Simulation summary

crystal & space group & system & functional & remark & result & lab value \\
\hline
hexagonal CoTiGe & P-62m & under uniaxial strain of -1.2% in the [11-20] direction & r²SCAN & without LO-TO splitting & ω$_{max}$(Γ) 322 cm-1 & - \\
Sb3AlN3As & Pm & - & PET-MAD-S 1.6 (machine-learned potential) & - & bulk modulus 44 GPa & - \\
tetragonal Al$_{4}$InSb$_{5}$ & I-4m2 & - & HSE06 & - & calculated VBM–CBM gap 1.66 eV & - \\
anti-ReO3 Cu$_{3}$N & - & +2.25% (001) biaxial strain & PBEsol & - & atomic volume 13.8 Å³/atom & unstrained Cu3N (Pm-3m): volume 13.87 Å³/atom (diffraction) \\